HSE06@PBE run on yttrium orthoniobate in P2₁, #4, -3% biaxial strain in the (001) plane finished: calculated min. direct gap = 4.918 eV; vs observed: unstrained YNbO4 (monoclinic fergusonite, C2/c): band gap = 4.55 eV (powder, UV-vis diffuse reflectance)
HSE06@PBE run on barium aluminum tantalate in P4/mmm, #123, +2% biaxial strain in the (100) plane, other dimensions held finished: calculated min. direct gap = 3.254 eV
DFT (r2SCAN) run on Y3Sc2AlN6 in Cm, +0.8% biaxial strain in the (100) plane finished: calculated min. direct gap = 0.968 eV
DFT (PBE) run on ScSbSe₂Te, two-dimensional (2D) nanosheet finished: calculated min. direct gap = 0.686 eV
hybrid DFT (HSE06) run on Ba2LiScO4 in P4/mmm, +1% biaxial strain in the (001) plane finished: calculated min. direct gap = 3.166 eV
mBJ run on magnesium metagermanate in Cm, #8 finished: calculated min. direct gap = 1.668 eV; vs observed: MgGeO3 (Pbca): optical gap = 5.68 eV (polycrystal, 295 K, diffuse reflectance)
DFT (PBEsol) run on SrPbF4 in R-3m finished: calculated min. direct gap = 4.908 eV
DFT (LDA) run on ordered Mg₀.₅Zn₀.₅Te in P3m1, #156 finished: calculated min. direct gap = 1.425 eV
HSE06@PBE run on PbSiCl₆ in P312, #149, +0.75% shear strain between [11-20] and [0001] finished: calculated min. direct gap = 4.755 eV
GW (G0W0 from PBE) run on AlGaIn₂N₄ in P3m1, #156, at 9 GPa finished: calculated min. direct gap = 1.388 eV
DFT (PBEsol) run on HfTiN2Cl2, sheet finished: calculated min. direct gap = 1.895 eV
PBE+D3 run on trigonal tellurium (remark: doubtful: the gap is so narrow that the bands may be crossed or inverted) finished: calculated min. direct gap = 0.109 eV; vs observed: band gap = 0.34 eV (300 K)